First-principles data

[BEEF-vdW] In5As2Sb3 (Imm2), -4.5% biaxial strain in the (001) plane: minimum optical phonon frequency ω_min at the Γ point (imaginary modes negative) = 24.86 cm⁻¹
[PBEsol] Ga4AsPSb2 (I-4, tetragonal), uniaxial [100] strain of +0.5%: minimum optical phonon frequency ω_min at the Γ point (imaginary modes negative) = 63.24 cm⁻¹
[optB88-vdW] Hf2RuAu (Fm-3m): cell volume per atom = 18.4 Å^3/atom
[r²SCAN] MnFeCo6B4 (Amm2, orthorhombic): magnetization M = 1.11 Bohr magnetons per atom
[HSE06] Al4NPAs2 (P-42m, tetragonal), -2% equibiaxial strain in (001): cell parameter a = 5.171 Å, cell parameter along the c axis = 5.382 Å, calculated density = 3.494 g cm⁻³, ⟨dNN⟩ = 2.134 Å, min. N–1NN distance = 1.987 Å, distance from nitrogen to the furthest atom in its first coordination sphere = 1.987 Å
[r²SCAN] Fr2S3 (Cmc21): hole conductivity effective mass (directional harmonic mean) = 3.723 mₑ, highest Gamma-point phonon wavenumber of the calculated cell = 463.8 cm⁻¹
[PBEsol+D4] zinc blende gallium nitride: cell volume per atom = 11.2 Å^3/atom; vs observed: GaN (P63mc): volume 11.52 Å³/atom (diffraction)
[LDA] TiWRhGa (Imm2, orthorhombic): density of states within about 0.4 eV of the Fermi energy = 1.227 states/eV per atom
[PBEsol] Ca3Ir2Au (P4/mmm, tetragonal): enthalpy of formation = -0.28 eV/atom
[vdW-DF-cx] Ba2PdCuP2 (P-6m2): cell volume per atom = 23.2 Å^3/atom
[LDA] Li2H4O2BrI (Pmm2): Debye temperature derived from elastic moduli = 289.5 K
[HSE03] YSi2 (I4/mmm): cell volume per atom = 21.7 Å^3/atom; vs observed: YSi2 (P6/mmm): volume 17.53 Å³/atom (diffraction)
[rVV10] CaPb2Br6 (C2/m, monoclinic): hole conductivity effective mass (directional harmonic mean) = 1.785 mₑ, Hill-averaged shear modulus GH = 8.28 GPa, aggregate Young's modulus Y (VRH) = 21.95 GPa, Poisson's ratio (Hill) = 0.325
[r²SCAN] Ru5Al (P-62m), on the lattice of Cu5Al: phonon resistivity ρph perpendicular to c at T = 300 K = 29.42 uOhm cm, phonon-limited resistivity along the c axis at 300 K = 34.24 uOhm cm, electron-phonon coupling constant λ = 0.710, conduction-electron mean free path at 300 K = 3.091 nm
[optPBE-vdW] InSn (P4/mmm, tetragonal), uniaxial [100] strain of -2% (remark: doubtful: the k-mesh, or the interpolation on it, may be too coarse; without LO-TO splitting): highest-frequency Γ mode without LO–TO splitting = 83 cm⁻¹
[SevenNet-l3i5 (machine-learned potential)] BaMgOS (P63mc): second-order elastic constant C44 = 27.16 GPa, Poisson's ratio (Hill) = 0.298, longitudinal sound velocity vl (polycrystalline) = 4.602 km/s, transverse elastic wave velocity in the polycrystal = 2.470 km/s, Debye temperature derived from elastic moduli = 287.9 K
[r²SCAN] Hf3ZrGeSi (C2, monoclinic): calculated density = 10.55 g cm⁻³, ⟨dNN⟩ = 2.754 Å, cell parameter a = 5.263 Å, unit cell dimension b = 9.310 Å, cell parameter along the c axis = 5.362 Å, lattice angle β of the conventional cell = 119.4 deg
[r²SCAN] HgAl2PbCl4 (C2/m, monoclinic), fixed HgIn2PbCl4 cell: ⟨dNN⟩ = 2.531 Å, avg. NN distance at the Al site (8 neighbors) = 3.146 Å
[CHGNet 0.3.0 (machine-learned potential)] Cr2Mn (Cmcm, orthorhombic), -0.8% equibiaxial strain in (010): E_strained − E_unstrained = 0.797 meV atom⁻¹, mean in-plane stress σ∥ (positive = tensile) = -1.458 GPa
[r²SCAN] TiTaO4 (I41md): cell parameter a = 6.664 Å, cell parameter along the c axis = 6.123 Å, calculated density = 7.153 g cm⁻³, ⟨dNN⟩ = 1.970 Å, average distance from Ti to its 6 nearest neighbors = 2.049 Å
[GAM] GeSi5N8 (F-43m, cubic), +1.6% uniaxial deformation along [111], cell otherwise fixed: E_strained − E_unstrained = 4.157 meV atom⁻¹, σ (uniaxial, tension positive) = 10.37 GPa
[HSE06] PbO2 (P42/mnm), on the lattice of SnO2: computed smallest direct gap = 1.664 eV
[PBEsol] TaIrSi (F-43m): static k value = 25.3
[r²SCAN] NaYOsH6 (F-43m, cubic), at a pressure of 12 GPa: minimum optical phonon frequency ω_min at the Γ point (imaginary modes negative) = 193.0 cm⁻¹, mean electronic dielectric constant ε∞ = 5.075, orientationally averaged refractive index in the long-wavelength limit = 2.253, optical anisotropy Δn (ne − no) = 0.000
[HSE12s] MgNi2Cu3 (P6/mmm, hexagonal): minimum optical phonon frequency ω_min at the Γ point (imaginary modes negative) = -46.83 cm⁻¹
[PBEsol+SOC] IrRu3 (Cmmm, orthorhombic): density of states within about 0.2 eV of the Fermi energy = 0.944 states/eV per atom, average vF = 6.285 10⁵ m/s
[HSE06] BaSrCa2P2O (I4mm, tetragonal), uniaxial [001] strain of -1%: minimum optical phonon frequency ω_min at the Γ point (imaginary modes negative) = 82.59 cm⁻¹
[r²SCAN] BaCu2HfS4 (I222), -2.4% uniaxial strain along [100]: cell parameter a = 6.003 Å, unit cell dimension b = 7.605 Å, cell parameter along the c axis = 8.380 Å, calculated density = 4.958 g cm⁻³, ⟨dNN⟩ = 2.339 Å, min. Hf–1NN distance = 2.400 Å
[LDA] GaBP2 (P-4m2, tetragonal), at a pressure of 4 GPa: cell volume per atom = 14.9 Å^3/atom
[PBEsol+D3(BJ)] MgCd2S2Se (Imm2): computed smallest direct gap = 1.616 eV
[PET-MAD-S 1.6 (machine-learned potential)] Cs2KLa3Te6 (C2/m, monoclinic): cell volume per atom = 42.2 Å^3/atom
[HSE06+D3] PtSeSO8 (Cm, monoclinic): cell volume per atom = 14.2 Å^3/atom